Calculated properties

Y2Cu3GaGe4 (P-4m2, tetragonal), neutral yttrium antisite on the germanium site (Y_Ge) (site 2 of 3), 30-atom cell by HSE12s => DOS within ~0.4 eV of EF 0.284 states/eV per atom
Ti2Ta2Ru3Cu(11-20) surface (R3m, rhombohedral), 6.6 Å film by DFT (r2SCAN) => work function 4.47 eV
beta-As2Te3 (R-3m, rhombohedral), beryllium incorporated on the tellurium sublattice (Be_Te) (6-fold site), 1 in 21 by r2SCAN+D3(BJ) => substitutional energy 2.47 eV
Co2AgSn4 (R-3m) by DFT (PBEsol) => mean atomic volume 19.1 Å³/atom
Pb2CdS2Se (P1, triclinic) by GAM => reciprocal of the direction-averaged inverse hole effective mass 0.554 m₀
ordered In0.5Ga0.5S0.75Se0.25 (Cm, monoclinic) by HSE06+D3 => cell length a 16.55 Å, lattice parameter b 3.763 Å, cell length c 6.534 Å, calculated density 4.481 g/cm3, mean distance to the closest neighbouring atom 2.386 Å, ∠(a, c) of the conventional cell 97.41 deg
ZnPbF6(10-10) surface (R-3, rhombohedral), 7.6 Å film by sX-LDA => calculated E_gap 2.31 eV
ScMnF5 (C2/c) by r2SCAN+rVV10 => maximum local spin moment 4.333 μ_B
Zr2RuGe2(100) surface (P4/mbm, tetragonal), 9.7 Å film by hybrid DFT (HSE06) => DOS within ~0.2 eV of EF 0.544 states/eV per atom
Ca2Pt4Al3Si (P-4m2, tetragonal), gallium incorporated on the aluminum sublattice (Ga_Al) (5-fold site), 1 in 12 by BEEF-vdW (remark: doubtful: it includes the strain energy of another functional's geometry) => substitutional energy 0.33 eV
Ta5Re6Si (Cmmm, orthorhombic) by DFT (r2SCAN) => mean atomic volume 15.8 Å³/atom
MnCo3B2 (Fmm2, orthorhombic) by HSE03 => DOS within ~0.2 eV of EF 0.251 states/eV per atom, spin polarisation near the Fermi level -33.61 %, maximum local spin moment 3.346 μ_B
Rb2TeO2F4(110) surface (C2/m, monoclinic), 15.6 Å film by DFT (PBEsol) => surface energy σ 0.17 J/m2
monoclinic Sr2CoWO6, vanadium incorporated on the tungsten sublattice, 1 in 4 by DFT (r2SCAN) => cell length a 5.544 Å, lattice parameter b 5.528 Å, cell length c 9.651 Å, average distance from the dopant site to its 6 nearest neighbors 1.896 Å, relative change in mean atomic volume -2.207 %
YSc3Ni4 (R-3m, rhombohedral), neutral scandium antisite on the nickel site (Sc_Ni) (11-fold site), 32-atom cell by HISS => DOS within ~0.4 eV of EF 0.519 states/eV per atom
Pd2NiAu (R-3m), (10-10) surface, 7.9 Å film by DFT (r2SCAN) => DOS within ~0.2 eV of EF 0.598 states/eV per atom, spin polarisation near the Fermi level -48.84 %, maximum local spin moment 1.245 μ_B
RuPt (P4/mmm, tetragonal) by hybrid DFT (HSE06) => DOS within ~0.2 eV of EF 0.915 states/eV per atom, ⟨vF⟩ 7.238 10⁵ m/s
Mg2SeI2 (R-3m, rhombohedral), atomically thin sheet, 1 layer by HSE06+BSE => Eb (lowest direct exciton) 0.665 eV, energy of the first bright exciton 3.285 eV
Mn5Si3-type Zr5Si3 (P63/mcm, hexagonal), cobalt incorporated on the silicon sublattice (Co_Si), 1 in 12 by DFT (r2SCAN) => DOS within ~0.4 eV of EF 0.619 states/eV per atom
ZnInPS(11-20) surface (R3m, rhombohedral), 16.0 Å film by hybrid DFT (HSE06) => electron affinity χ 3.72 eV
tetragonal Cu2CdGeSe4, gold incorporated on the copper sublattice (Au_Cu), 12.5% Au by hybrid DFT (HSE06) => calculated widest gap in the density of states around EF 0.800 eV, calculated energy gap between occupied and unoccupied states 0.800 eV; vs measured: undoped Cu2CdGeSe4 (I-42m): band gap 1.29 eV (300 K)
Gd2SnS5 (Pbam, orthorhombic) by PBEsol+SOC (remark: doubtful) => maximum local spin moment 6.727 μ_B, largest orbital moment magnitude on any atom 0.038 μ_B
YNi2Cu4 (I4/mmm), (101) surface, 11.3 Å film by DFT (LDA) => DOS within ~0.2 eV of EF 0.582 states/eV per atom
beta-Sn3N4 by hybrid DFT (HSE06) => mean atomic volume 16.5 Å³/atom
Nb5V (C2/m), (100) surface, 19.4 Å film by r2SCAN+SOC => calculated E_gap 0.00 eV
Ta2MoMn(110) surface (P4/mmm, tetragonal), 4.4 Å film by PBEsol+SOC => calculated E_gap 0.00 eV
TaMo11Ir4 (Immm), close pair by r2SCAN+rVV10 (remark: doubtful: it includes the strain energy of another functional's geometry) => pair association energy (negative favors association) 0.188 eV
TiCo5Al4 (P4/mmm, tetragonal) by DFT (PBEsol) => lowest Γ-point phonon frequency excluding acoustic modes (imaginary reported as negative) 102.7 1/cm
TaCo6Al5 (Cmmm), (010) surface, 18.3 Å film by BEEF-vdW => DOS within ~0.2 eV of EF 0.577 states/eV per atom, spin polarisation near the Fermi level 19.12 %, maximum local spin moment 0.381 μ_B
Pd7AgSe2 (I4/mmm, tetragonal), neutral selenium monovacancy (V_Se), 30-atom cell, from the pure elements by r2SCAN+D3(BJ)-ATM (remark: doubtful: it includes the strain energy of another functional's geometry) => formation energy E_f 1.80 eV
zircon ScVO4(110) surface, 4.8 Å film by BLYP => calculated E_gap 2.85 eV; vs measured: bulk ScVO4 (I41/amd): optical gap 3.49 eV (77 K, lowest band of the luminescence excitation spectrum)
Na2CrF4(010) surface (P21/c, monoclinic), 9.4 Å film by r2SCAN+rVV10 => ionisation energy 2.81 eV